Calculated properties

CuAlTe2 [I-42d]; r2SCAN; volume: 27 Å^3/atom
CrTiO<sub>5</sub> [Cmc2<sub>1</sub>]; r2SCAN+rVV10; volume: 15 Å^3/atom
Ca<sub>2</sub>H<sub>2</sub>Te [P-3m1]; r2SCAN; volume: 21 Å^3/atom
W<sub>5</sub>Ge<sub>3</sub> [I4/mcm]; r2SCAN; volume: 15 Å^3/atom
CaY2CF4 [P-3m1]; r2SCAN; volume: 14 Å^3/atom
CsCl-type LaAg [Pm-3m]; r2SCAN; volume: 28 Å^3/atom; vs measured: volume 26.58 Å³/atom (diffraction)
Cs<sub>3</sub>AlO<sub>3</sub> [C2/m]; r2SCAN; volume: 23 Å^3/atom
BaSrPtHg [F-43m]; r2SCAN; volume: 30 Å^3/atom
Pb<sub>3</sub>Zn<sub>3</sub>TeO<sub>6</sub>(PO<sub>4</sub>)<sub>2</sub> [P321]; r2SCAN; volume: 14 Å^3/atom; vs measured: volume 13.74 Å³/atom (293 K, diffraction)
BaCa<sub>2</sub>Te<sub>3</sub> [I4/mmm]; r2SCAN+rVV10; volume: 36 Å^3/atom
La<sub>2</sub>Mg<sub>3</sub>Ag [P4<sub>3</sub>32]; r2SCAN; volume: 26 Å^3/atom
ZnAl<sub>3</sub> [Pm-3m]; r2SCAN; volume: 16 Å^3/atom
PtSc<sub>3</sub>TeI<sub>2</sub> [R3m]; r2SCAN+rVV10; volume: 27 Å^3/atom
CaCo<sub>2</sub>O<sub>4</sub> [P2<sub>1</sub>/m]; PBEsol; volume: 11 Å^3/atom
LaRuB<sub>2</sub> [Pnma]; PBE; volume: 14 Å^3/atom
BeCrO<sub>4</sub> [I-4]; r2SCAN+rVV10; volume: 14 Å^3/atom